{"formula": "BiCrO₄", "sg": "C2/c", "xc": "PBEsol", "remark": "doubtful: it relaxed to a cell whose proportions differ from the given one's by over 8%", "wavenumber of the lowest-lying optical phonon at the Brillouin zone centre (negative if imaginary) [1/cm]": 72.65}
{"formula": "InPdPtSc", "sg": "F4̄3m", "case": "(111)-plane biaxial strain: -1.2%", "xc": "r2SCAN", "remark": "without LO-TO splitting", "ω_max(Γ) [1/cm]": 226}
{"formula": "AlCuTa", "sg": "P4/nmm", "xc": "HSE06", "remark": "doubtful: it includes the strain energy of another functional's geometry", "formation energy from the elements [eV/atom]": -0.08}
{"formula": "tetragonal zircon BiVO4", "sg": "I41/amd", "xc": "LDA", "atomic volume [Å^3/atom]": 13.7, "measured": "volume = 14.63 Å³/atom (diffraction)"}
{"formula": "ZnMgO₂", "sg": "I4₁/amd", "xc": "PBEsol", "remark": "without LO-TO splitting", "ω_max(Γ) [1/cm]": 490}
{"formula": "CdZn3Se3Te", "sg": "Cm", "xc": "r2SCAN", "hole conductivity effective mass (directional harmonic mean) [m_e]": 0.320, "maximum phonon frequency at Γ (simulation cell) [1/cm]": 200.2}
{"formula": "Cd₃MgTe₃S", "sg": "Cm", "xc": "AM05", "atomic volume [Å^3/atom]": 31.6}
{"formula": "Ag₂Au₄YLa₅", "sg": "I4mm", "xc": "PBEsol", "computed energy band gap [eV]": 0.00}
{"formula": "cubic FeNaCs₂Cl₆", "case": "sheared by +2.25% between the [001] and [110] axes", "xc": "HSE06", "computed energy band gap [eV]": 3.11, "measured": "FeNaCs2Cl6 (Fm-3m): optical gap = 2.1 eV (roughly, at room temperature, by optical absorption and photoluminescence, on a single crystal)"}
{"formula": "Sr4SeTe3", "sg": "Cmmm", "xc": "PBEsol", "remark": "without LO-TO splitting", "ω_max(Γ) [1/cm]": 159}
{"formula": "LuAsO4", "sg": "I41/a", "xc": "PBEsol", "atomic volume [Å^3/atom]": 11.1, "measured": "LuAsO4 (I41/amd): volume = 12.53 Å³/atom (diffraction)"}
{"formula": "AlB2-type ZrB2", "sg": "P6/mmm", "case": "+4.5% shear strain between [0001] and [1-100]", "xc": "optB86b-vdW", "computed energy band gap [eV]": 0.00}